First-principles data

We ran LDA on ζ′-Ag₂Ga (under 1.5 GPa pressure) and found that its volume is 15.7 Å³/atom. When ZrTi₆N₇ (space group C2/m) (biaxial ε_∥ = -0.75%, (001) plane) is calculated with PBEsol, the longest distance from Zr to its first shell of neighbours is 2.207 Å and the strain normal to the (001) plane is 0.439 %. When CdGa₂S₄ (space group Fd-3m) is calculated with PBEsol, the calculated smallest direct gap is 1.591 eV. Measurements on CdGa2S4 (thiogallate, I-4) find a smallest direct gap of 3.25 eV (300 K, forbidden transition, optical). When HfZr3Se8 (space group P4/mmm) is calculated with MACE-MPA-0 (machine-learned potential), the volume is 23.7 Å³/atom. When a nanosheet of WMoS₄ (in-plane uniaxial ε = +1%, ⊥ shortest lattice translation) is calculated with r2SCAN, the lattice constant a is 3.176 Å, the lattice constant b is 5.571 Å, the mean distance to the nearest neighbour is 2.408 Å, the height between the outermost atoms is 3.105 Å, the shortest distance from S to its first shell of neighbours is 2.407 Å and the longest distance from S to its first shell of neighbours is 2.424 Å. When FeCo₃ (space group P4/mmm) (biaxial ε_∥ = +1%, (001) plane) is calculated with PBEsol, the net moment is 1.82 μB/atom. We ran PET-OMat-S (machine-learned potential) on CoPt₂Ni (space group Cmmm) (biaxial ε_∥ = -0.75%, (100) plane) (remark: not the ground state) and found that its volume is 13.2 Å³/atom. When CdZnPbO₄ (space group Pmma) is calculated with PBE (remark: doubtful), the shear modulus (Hill average) is 39.33 GPa, the Young's modulus (Hill average) is 106.0 GPa, the Poisson's ratio (Hill average) is 0.347, the longitudinal speed of sound in a polycrystal is 4.720 km/s, the transverse speed of sound in a polycrystal is 2.284 km/s and the elastic Debye temperature is 316.1 K. We ran TPSS on TaSi₃C₄ (space group P3m1) (remark: doubtful: it includes the strain energy of another functional's geometry) and found that its energy of formation is -0.14 eV/atom. We ran rSCAN on MgSnN2 (space group R3m) (remark: doubtful: the gap is so narrow that the bands may be crossed or inverted) and found that its calculated smallest direct gap is 0.026 eV. In the lab, MgSnN2 (alloy, Fm-3m) shows a band gap of 2.3 eV. We ran r2SCAN on CuAgAl₂Se₄ (space group I-4) and found that its calculated band gap is 1.47 eV. We ran MACE-MPA-0 (machine-learned potential) on AgLiTa₂S₆ (space group Cmmm) and found that its energy of formation is -0.62 eV/atom.